Calculated properties

Calculations on Pt3BaB2 [No. 191] with PET-MAD-S 1.6 (machine-learned potential) (remark: without LO-TO splitting) yield a highest zone-center phonon of 486 cm⁻¹.
Calculations on Zr6CSb [No. 148] with HSE06 hybrid DFT (remark: without LO-TO splitting) yield a highest zone-center phonon of 617 cm⁻¹.
Calculations on K2Sr2AsPO8 [No. 38] (lattice fixed to that of Sr2Ag2AsPO8) with DFT (PBEsol) (remark: without LO-TO splitting) yield a highest zone-center phonon of 1089 cm⁻¹.
Experimentally, unstrained SnWO4 (Pnna) has a highest zone-centre phonon of 778 cm⁻¹ (powder, micro-Raman spectroscopy). Calculations on orthorhombic SnWO4 (+2.25% biaxial (100) strain at constant perpendicular cell length) with PET-OMAD-S (machine-learned potential) (remark: without LO-TO splitting) yield a highest zone-center phonon of 927 cm⁻¹.
With DFT-LDA, we obtain for InAlSb2 [R3m] (remark: without LO-TO splitting) a highest zone-center phonon of 323 cm⁻¹.
With PET-OMAD-S (machine-learned potential), we obtain for RuNb2 [No. 164] (under 4 GPa pressure) (remark: without LO-TO splitting) a highest zone-center phonon of 242 cm⁻¹.
Calculations on NbNaO3 [No. 99] with MACE-MPA-0 (machine-learned potential) (remark: without LO-TO splitting) yield a highest zone-center phonon of 683 cm⁻¹.
Calculations on BaKAs [No. 194] with DFT (PBEsol) (remark: without LO-TO splitting) yield a highest zone-center phonon of 145 cm⁻¹.